| crystal | case | experiment | theory | volume [Å³ per atom] |
|---|---|---|---|---|
| GaN (gallium nitride) | 12 GPa | GaN (P63mc) at ambient pressure: volume 11.52 Å³/atom (diffraction) | PBEsol+D3(BJ) | 11.1 |